{"compound": "scacchite (MnCl2)", "space_group": "R-3m", "method": "B3LYP", "remark": "it relaxed far from the starting structure", "lattice constant a [Å]": 3.777, "c-axis lattice parameter [Å]": 26.395, "observed": "a = 3.711, c = 17.59 Å (scacchite, 298 K, X-ray diffraction)"}
{"compound": "Ruddlesden–Popper Sr3Ti2O7", "method": "rev-vdW-DF2", "lattice constant a [Å]": 3.906, "c-axis lattice parameter [Å]": 20.360, "observed": "a = 3.899, c = 20.308 Å (Ruddlesden-Popper n=2)"}
{"compound": "hexagonal Sc3In", "method": "PBEsol", "lattice constant a [Å]": 6.332, "c-axis lattice parameter [Å]": 5.141, "observed": "a = 6.421 Å (Ni3Sn type)"}
{"compound": "ThS", "space_group": "Fm-3m", "method": "r2SCAN-L", "lattice constant a [Å]": 5.728, "observed": "a = 5.682 Å (face-centred cubic)"}
{"compound": "Bi2MnTe4", "space_group": "R-3m", "method": "BLYP", "remark": "it relaxed far from the starting structure", "lattice constant a [Å]": 4.464, "c-axis lattice parameter [Å]": 59.834, "observed": "a = 4.334, c = 40.91 Å (diffraction)"}
{"compound": "tetragonal AgGaTe2 (silver gallium ditelluride)", "space_group": "I-42d", "method": "revTPSS", "lattice constant a [Å]": 6.345, "c-axis lattice parameter [Å]": 12.109, "observed": "a = 6.301, c = 11.96 Å (chalcopyrite, 298 K)"}
{"compound": "orthorhombic Ba2GdInTe5", "space_group": "Cmc2_1", "method": "BEEF-vdW", "lattice constant a [Å]": 4.634, "b-axis length [Å]": 20.729, "c-axis lattice parameter [Å]": 14.448, "observed": "a = 4.501 Å (153 K, X-ray diffraction, on the paper's own axes)"}
{"compound": "monoclinic AlI3 (aluminum triiodide)", "space_group": "P2_1/c", "method": "PBE+D3", "lattice constant a [Å]": 9.547, "b-axis length [Å]": 6.011, "c-axis lattice parameter [Å]": 11.838, "β [°]": 107.90}
{"compound": "BiTeCl", "space_group": "P63mc", "method": "vdW-DF-cx", "lattice constant a [Å]": 4.230, "c-axis lattice parameter [Å]": 12.590, "observed": "a = 4.241 Å"}
{"compound": "rock-salt sodium fluoride", "method": "HSE06+D3", "lattice constant a [Å]": 4.547, "observed": "a = 4.62 Å (298 K)"}
{"compound": "rock-salt silver(I) chloride", "space_group": "Fm-3m", "method": "HSE06", "lattice constant a [Å]": 5.613, "observed": "a = 5.549 Å (298 K)"}
{"compound": "ilmenite NaBiO3", "space_group": "R-3", "method": "r2SCAN+D3", "lattice constant a [Å]": 5.569, "c-axis lattice parameter [Å]": 15.700, "observed": "a = 5.56, c = 16.02 Å (diffraction)"}